Calculated properties

Crystal  Symmetry  Case  Theory  Remark  Result  lab value
Cu5ZrSc4  No. 123  (110) facet, 9.0 Å thin film  DFT (PBEsol)  -  work function 3.61 eV  -
SnAgFrCl6  No. 149  -  DFT (r2SCAN)  -  GH 3.99 GPa; Young's modulus (Voigt–Reuss–Hill average) 10.93 GPa; single-crystal elastic constant C11 22.36 GPa; single-crystal elastic constant C12 14.56 GPa; single-crystal elastic constant C13 9.80 GPa; single-crystal elastic constant C33 17.26 GPa  -
C54 Al2Ru  -  (100) facet, 3.5 Å thin film  SCAN  -  theoretical energy gap 0.00 eV  bulk Al2Ru (Fddd): band gap = 0.3 eV (polycrystal, 95% dense, Arrhenius fit of resistivity above 500 K)
CaSb  No. 194  neutral vacancy on the antimony sublattice (V_Sb), supercell of 32 atoms, under antimony-rich conditions  DFT (r2SCAN)  doubtful  energy of formation 0.70 eV  -
rhombohedral Bi  -  substitutional lead dopant (Pb_Bi), substitution level 1/32  DFT (r2SCAN)  doubtful  substitution energy E_sub 0.23 eV  -
TiHf2O6  No. 136  (001) facet, 18.7 Å thin film  hybrid DFT (HSE06)  -  surface energy γ 2.07 J/m2  -
InHf2B2  No. 65  (110) facet, 12.1 Å thin film  MS0  -  theoretical energy gap 0.00 eV  -
SnGeTe2  No. 8  -  hybrid DFT (HSE06)  -  theoretical Eg (direct) 0.336 eV  -